Simulation summary

[DFT (PBE)] tetragonal barium metatitanate (P4mm, No. 99): ΔE_f = -3.08 eV/atom; vs lab value: formation enthalpy -1660 kJ/mol (298 K, Barin's thermochemical tables)
[DFT (PBEsol)] wurtzite zinc monosulfide (P6_3mc, No. 186), B4-type starting model: V/N = 19.1 Å³ per atom; vs lab value: volume 19.81 Å³/atom (diffraction)
[DFT (PBE)] Ta4Al3Ru (Im-3m, No. 229), at the lattice parameters of Sc4Al3Ru: DOS within ~0.2 eV of E_F = 1.130 states/eV per atom
[PBE+U] SrMn2Sn2O7 (Cmcm): V/N = 17.7 Å³ per atom
[AM05] MgZnO2 (P3m1, No. 156), P3m1 configuration, 38% heteroatomic pairs: computed energy gap = 1.50 eV; vs lab value: MgZnO2 (alloy, P63mc): band gap 4.5 eV (film)
[PET-OMat-S (machine-learned potential)] PtNiGe2 (Pmc2_1, No. 26), +2.4% uniaxial strain parallel to [010]: strain energy = 2.859 meV/atom, uniaxial stress (tension positive) = 2.418 GPa
[PBE+D3(BJ)] gallium monotelluride (GaTe) (R3m, No. 160), at the lattice parameters of GaSe (remark: without LO-TO splitting): highest phonon wavenumber at q = 0 (without LO–TO splitting) = 323 1/cm; vs lab value: unstrained GaTe (C2/m): highest zone-centre phonon 284 cm⁻¹ (Raman scattering)
[PET-MAD-S 1.6 (machine-learned potential)] Bi2Al4O9 (Pbam, No. 55), +1% (001) biaxial strain: strain energy = 1.743 meV/atom, mean biaxial stress (tension positive) = 2.329 GPa
[PET-MAD-S 1.6 (machine-learned potential)] HfZr3C4 (P4/mmm, No. 123), +1% (001) biaxial strain: strain energy = 3.970 meV/atom, mean biaxial stress (tension positive) = 4.797 GPa
[SevenNet-l3i5 (machine-learned potential)] B2 TiRu (Pm-3m, No. 221): incompressibility = 241 GPa
[PET-OMAD-S (machine-learned potential)] half-Heusler TiCoAs (F-43m), +4.5% shear strain between [001] and [110]: strain energy = 7.945 meV/atom, shear stress τ = 3.980 GPa
[HSE06 hybrid DFT] caesium bromide (CsBr) (Fm-3m, No. 225), at the lattice parameters of RbBr: computed E_g^dir = 5.907 eV; vs lab value: unstrained CsBr (CsCl type, Pm-3m): band gap 7.3 eV (mostly low-temperature values)
[r2SCAN meta-GGA] Nb (Im-3m): DOS within ~0.2 eV of E_F = 1.472 states/eV per atom, ⟨v_F⟩ = 5.754 10⁵ m/s
[optB88-vdW] Rb2PtH4 (I4/mmm): incompressibility = 17 GPa
[PET-MAD-S 1.6 (machine-learned potential)] wurtzite gallium monophosphide: elastic constant C44 = 41.30 GPa, Poisson's ratio (Hill) = 0.238, H_V (empirical estimate) = 7.596 GPa, longitudinal wave speed c_L in a polycrystal = 5.955 km/s, transverse elastic wave velocity in the polycrystal = 3.490 km/s, θ_D^el = 422.7 K; vs lab value: GaP (F-43m): Poisson's ratio 0.31 (single crystal), longitudinal speed of sound 6.32 km/s (298 K), transverse speed of sound 3.75 km/s; GaP (sphalerite, F-43m): Knoop hardness 945 kgf/mm² (25 g load), Debye temperature 446 K
[DFT (PBEsol)] Pb2HfTiO6 (P2_1/c, No. 14): wavenumber of the lowest-lying optical phonon at the Brillouin zone centre (negative if imaginary) = -192.5 1/cm